First-principles data

Task: estimate the HSE06 result for OsK₂I₅Br [I4mm].
Answer: largest spin moment on one atom 1.666 μB

Task: estimate the PBE+U result for Li2FeV3O8 [Cmc21].
Answer: largest spin moment on one atom 4.290 μB

Task: estimate the HSE06@PBE result for alpha-molybdenum trichloride (-3.6% (001) biaxial strain).
Answer: largest spin moment on one atom 1.417 μB

Measurements on unstrained MnCO3 (calcite, R-3c) find an ordered moment of 5 μB (for Mn).
Task: estimate the LDA+U result for calcite-type manganese carbonate (-1.5% biaxial (101̄0) strain at constant perpendicular cell length).
Answer: largest spin moment on one atom 4.565 μB

Task: estimate the PBE result for vanadium dioxide [P2₁/c] (remark: doubtful).
Answer: largest spin moment on one atom 0.828 μB

Task: estimate the PBEsol result for AlCo₂O₄ [Imma] (remark: not the ground state; doubtful: two programs disagree under PBEsol).
Answer: largest spin moment on one atom 2.443 μB

Q: What does PBEsol give for M'-type gadolinium tantalate (+3% (100) biaxial strain)?
A: The largest spin moment on one atom is 6.786 μB, the energy relative to the unstrained cell is 16.49 meV/atom and the mean in-plane stress, positive in tension is 6.996 GPa.

Task: estimate the PBE result for V3RhB3 [Cmcm].
Answer: largest spin moment on one atom 0.000 μB

Q: What does LDA+U give for ordered Ba₀.₅Sr₀.₅MnO₃ [Fm3̄m] (remark: not the ground state)?
A: The largest spin moment on one atom is 2.992 μB.

Q: What does PBE+U give for VPbCuF₇ [C2]?
A: The largest spin moment on one atom is 1.910 μB.

Q: What does PBEsol give for Co₃MnLi₄O₈ [R3̄m] (-3% (0001) biaxial strain)?
A: The largest spin moment on one atom is 2.100 μB.

Q: What does PBE+U give for Rb2CrSn3O9 [P63/mmc]?
A: The largest spin moment on one atom is 2.080 μB.

Task: estimate the PBE+U result for CoGdSb [Pnma].
Answer: largest spin moment on one atom 6.960 μB

Measurements on Cr2Te3 (P-31c) find an ordered moment of 2.78 μB (for Cr, the largest of three Cr sites, by neutron scattering, on a single crystal).
Q: What does HSE06 give for chromium(III) telluride [R3̄]?
A: The largest spin moment on one atom is 3.479 μB.

Q: What does PBE give for SrFe3Ge [P4/nmm]?
A: The largest spin moment on one atom is 2.220 μB.

Task: estimate the PBE+U result for Eu2Fe2CoGe5 [Ibam].
Answer: largest spin moment on one atom 6.690 μB